Computed values

1. Al₂BP₂As (1 0 0) surface (space group #119), d_slab = 5.5 Å: r²SCAN (remark: doubtful) work function 5.3 eV
2. Ga₂AlLi₃O₆ (0 1 0) surface (space group #8), d_slab = 4.6 Å: GGA-PBEsol specific surface energy 0.9 J/m2
3. OsScGe (101̄0) surface (space group #189), d_slab = 12.0 Å: r²SCAN+SOC (remark: doubtful: it includes the strain energy of another functional's geometry) specific surface energy 2.2 J/m2
4. PdCu₅TiY (space group #25): MS-PBEl density of states N(E) averaged over approximately E_F ± 0.4 eV 0.574 states/eV per atom
5. ScTe (scandium monotelluride) (space group #63): AM05 density of states N(E) averaged over approximately E_F ± 0.4 eV 0.671 states/eV per atom
6. ordered Ga₀.₄Al₀.₆N (space group #119), neutral gallium-site vacancy, calculated in a cell of 50 atoms: LC-ωPBE (remark: doubtful) calculated largest eigenvalue gap in the neighborhood of the Fermi level 5.328 eV; vs lab value: Ga0.4Al0.6N (alloy, P63mc): band gap = 5.0 eV (film, 10 K, band-edge photoluminescence peak)
7. MgHfSn2 (space group R-3m), (10-10) surface, 8.6 Å film: r²SCAN work function 3.8 eV
8. ZrO₂ (zirconia), thin film exposing the (001) face, approximately 8 Å thick: GGA-PBEsol electron affinity (EA) 3.3 eV
9. Ti2TaCo8Al (space group Pmm2): GGA-PBEsol (remark: doubtful: two programs disagree under PBEsol) spin polarisation in the vicinity of the Fermi level -9.85 %
10. LiNaSeO₄ (1 0 0) surface (space group #82), d_slab = 10.5 Å: HSEsol electron affinity (EA) 2.8 eV
11. Li3CoO (space group R-3m): GGA-PBEsol total magnetic moment per atom 0.4 μ_B/atom
12. Co₅Cr (space group #38): r²SCAN (remark: doubtful: it includes the strain energy of another functional's geometry) formation energy from the elements 0.2 eV/atom
13. BaSrRhO3 (space group C2/m), (100) surface, 6.5 Å film: GGA-PBEsol specific surface energy 0.6 J/m2
14. Al₂GaIn₃P₆ (space group #8), neutral aluminum-site vacancy (site 1 of 2), 36-atom cell, chemical potentials of the pure elements: SevenNet-l3i5+D3(BJ) (machine-learned potential) energy of formation 2.8 eV
15. Ni₈PtCo₂ (0 0 1) surface (space group #12), d_slab = 10.7 Å: PET-OMat-S (machine-learned potential) specific surface energy 2.6 J/m2
16. Zr₃C₂O (space group #12): HISS calculated band gap E_g 0.0 eV
17. PtSr₂NSb (space group #123): r²SCAN cell length a 5.716 angstrom, length of lattice vector c 3.767 angstrom
18. K2ZnF4 (space group I4/mmm): HISS calculated lowest direct bandgap 9.207 eV
19. monoclinic germanium dioxide (0 0 1) surface, d_slab = 4.4 Å: MS-B86bl ionization energy 7.0 eV
20. Zn₂Co₂Cr (space group #139), neutral chromium-on-zinc antisite defect, 25-atom cell, chemical potentials of the pure elements: r²SCAN+rVV10 (remark: doubtful: the cells may be in different spin or electronic states, so their differences needn't come from the stated change) energy of formation 0.4 eV
21. TiCd₂Li₂ (space group #83): LDA total magnetic moment per atom 0.2 μ_B/atom
22. Pd6Sn2Te (space group P-62m), neutral Pd vacancy (12-fold site), 27-atom cell: HISS density of states N(E) averaged over approximately E_F ± 0.4 eV 0.305 states/eV per atom
23. Al₈CoTi₃ (space group #10), neutral aluminum-site vacancy (site 4 of 5), calculated in a cell of 24 atoms: r²SCAN mean radial displacement of the defect's first coordination shell (positive outward) -0.007 angstrom, maximum host-atom displacement Δr_max 0.175 angstrom
24. AlInAsSb (1 1 0) surface (space group #31), d_slab = 3.7 Å: HSE electron affinity (EA) 3.3 eV